Task: estimate the r2SCAN result for Y₂PdGa in Imma.
Answer: incompressibility 80 GPa

Q: What does HSE06 give for Ba₂BiNbO₆ in R3̄?
A: The calculated smallest direct gap is 3.18 eV.
Experimentally, Ba2BiNbO6 (double perovskite, R-3) has a smallest direct gap of 3.24 eV (film, UV-vis transmission and reflection).

Task: estimate the HSE06 result for Mg5Cd3Hf4O16 in C2.
Answer: calculated smallest direct gap 4.83 eV

Q: What does r2SCAN give for Ba₃PtO₄ in Pmm2?
A: The G-modulus is 44 GPa and the modulus of elasticity is 114 GPa.

Q: What does r2SCAN give for Ni₂AlB₂ in Cmmm?
A: The G-modulus is 100 GPa and the modulus of elasticity is 258 GPa.

Q: What does r2SCAN+rVV10 give for YBi₁₂Cu₆O₁₄Se₆ in P4mm?
A: The magnetic moment per atom is 0.0 μ_B/atom.

Q: What does r2SCAN give for CsCe₁₂O₂₄ in R3̄?
A: The G-modulus is 52 GPa and the modulus of elasticity is 141 GPa.

Task: estimate the r2SCAN+rVV10 result for the (100) surface of BaVO3Cl in Pnma.
Answer: specific surface energy 0.7 J/m²

Task: estimate the HSE06 result for LaTh₃CN₃ in Pm3̄m.
Answer: magnetic moment per atom 0.0 μ_B/atom

Task: estimate the r2SCAN result for LiTi₁₆Ta₅C₁₄O₉ in P1.
Answer: incompressibility 200 GPa

Task: estimate the HSE06 result for Na₂Nb₂Si₃O₁₂ in C2/c.
Answer: calculated band-gap energy 4.8 eV

Task: estimate the HSE06 result for K₂HgAs₆O₁₅ in P3.
Answer: calculated smallest direct gap 3.27 eV

Q: What does r2SCAN+rVV10 give for Pd5Pt3As16 in R-3?
A: The atomic volume is 18 Å³ per atom.

Q: What does r2SCAN give for TaZn2P3 in Cmc21?
A: The formation energy from the elements is -0.3 eV per atom.

Task: estimate the r2SCAN result for K₇Zn₄InSe₈ in Pm.
Answer: formation energy from the elements -1.1 eV per atom

Task: estimate the r2SCAN+rVV10 result for BiMg₂O₃(OH)₃ in Cm.
Answer: formation energy from the elements -1.7 eV per atom